DFT results

LaCsSeTe (R3m, No. 160) by HSE06 -> calculated minimum direct energy gap 2.892 eV, hole effective mass (harmonic mean over directions) 0.545 m0
Si2GeSn (P3m1, No. 156) by GFN1-xTB (tight binding) -> V/N 24.5 Å³ per atom
Sn5SSe3Te (R3m, No. 160), -1.5% [0001] uniaxial strain by HSE06 -> calculated bandgap energy 0.00 eV
HfZr2N3 (Immm, No. 71) by vdW-DF-C09 -> electronic density of states near the Fermi level (within about 0.2 eV) 0.314 states/eV per atom
InPd3 (Pm-3m, No. 221), -0.8% [110] uniaxial strain by r2SCAN -> lowest optical phonon frequency at Γ (imaginary shown as negative) 117.5 cm^-1
NbTaGe (I4mm, No. 107) by HSE06 -> calculated bandgap energy 0.00 eV
AlInP2 (P-4m2, No. 115), ε_biax = +3% in the (100) plane by GW (G0W0 from HSE06) -> calculated minimum direct energy gap 2.066 eV [observed: Al0.5In0.5P (alloy, F-43m): smallest direct gap 2.69 eV (film, 5 K)]
AuCs4Br3 (Cmmm, No. 65) by PET-OMat-S (machine-learned potential) -> Voigt–Reuss–Hill shear modulus 4.92 GPa, Hill-averaged Young's modulus 12.68 GPa, Hill-averaged Poisson ratio 0.288, vL (polycrystal) 2.043 km/s, transverse elastic wave velocity in the polycrystal 1.115 km/s, elastic Debye temperature θD 100.0 K
Pd3Sc2Mg (P4/mmm, No. 123), at 10 GPa by PBEsol -> lowest optical phonon frequency at Γ (imaginary shown as negative) 95.73 cm^-1
Al7P2As2Sb3 (R3m, No. 160) by PET-OMat-S (machine-learned potential) -> V/N 25.4 Å³ per atom
ZnCd2S3 (P63mc, No. 186) by r2SCAN -> lowest optical phonon frequency at Γ (imaginary shown as negative) 26.88 cm^-1, direction-averaged lattice contribution to the thermal conductivity at room temperature 7.811 W/mK, lattice thermal conductivity perpendicular to the c axis at room temperature 8.302 W/mK, lattice thermal conductivity κL along c at room temperature 6.828 W/mK, mean phonon thermal conductivity κph at room temperature, excluding phonon-isotope scattering 8.115 W/mK
NbTi2C2 (R-3m) by r2SCAN -> V/N 12.4 Å³ per atom
cadmium(II) telluride (CdTe) (Cmc21, No. 36) by r2SCAN -> lattice parameter a 4.634 Å, b lattice parameter 8.020 Å, c 7.597 Å, crystal density 5.647 g/cc, avg. NN distance rNN 2.839 Å, average bond length from Cd to its 4 closest atoms 2.841 Å [observed: CdTe (F-43m): density 5.86 g/cm³ (300 K)]
RuY2Si (Amm2, No. 38) by r2SCAN -> E_f -0.68 eV/atom
Pt2SeS (Fmmm, No. 69) by PBE0 -> calculated bandgap energy 2.03 eV
AlMn3Cr2 (P4/mmm, No. 123), +3% biaxial strain in (001), no Poisson relaxation by revTPSS -> electronic density of states near the Fermi level (within about 0.2 eV) 0.643 states/eV per atom, strain energy Es 34.99 meV/atom, average in-plane stress (tensile positive) 16.50 GPa
ZnMoO4 (C2/c) by HISS -> lowest optical phonon frequency at Γ (imaginary shown as negative) -65.64 cm^-1
Be2FrBO3F2 (R32, No. 155) by PBEsol -> static relative permittivity 5.5
Hg5SSe2Te2 (R3m) by PBEsol -> bulk modulus 47 GPa
delafossite CoPtO2 by PBEsol -> V/N 10.1 Å³ per atom
Al2RuTiSc2 (I4mm, No. 107) by SevenNet-0 (machine-learned potential) (remark: doubtful: it relaxed to a cell whose proportions differ from the given one's by over 8%) -> V/N 17.7 Å³ per atom
ZrTiGe2O8 (Immm) by RPA@r2SCAN (remark: doubtful: the cell and its end members may not have kept one structure) -> mixing enthalpy with respect to Cmmm TiGeO4 and Cmmm ZrGeO4 3.800 meV/atom
potassium aurate(III) (KAuO2) (Cmcm, No. 63) by HSE06 -> E_f -0.74 eV/atom
Cs3Ag3P2 (R-3m) by PBEsol -> bulk modulus 24 GPa